Computed values

formula	symmetry	functional	result	experimental value
(21-1) Ag2Au2In surface	C2/m	r2SCAN meta-GGA	electron work function 4.63 eV	-
(10-3) ZnNi9O10 surface	P-1	r²SCAN+U	surface energy σ 1.10 J/m^2	-
PtThS2	P3m1	HSE06 hybrid DFT	theoretical band gap Eg 0.53 eV	-
Zr4MnCu	P4/mcc	r2SCAN meta-GGA	crystallographic density Dx 6.87 g/cm³; ΔE vs. competing phases 53 meV/atom; cohesive energy of the solid 5.03 eV/atom; total density of states (TDOS) at EF 1.18 per eV per atom	-
β-Be(OH)2	-	r²SCAN+rVV10	net magnetic moment μ 0.00 Bohr magnetons per atom	-
Ba3Bi2O8	R-3m	HSE06 hybrid DFT	theoretical lowest direct bandgap 2.94 eV	-
hexagonal La2O3	P-3m1	r²SCAN+rVV10	volume 16.2 Å^3/atom	La2O3 (Ia-3): volume = 18.62 Å³/atom (diffraction)
Gd3Cu3Sb4	I-43d	r2SCAN meta-GGA	magnetization allowing for noncollinear spins 0.00 T; ΔE = E(FM) − E(lowest order, noncollinear included) 9 meV per magnetic atom	-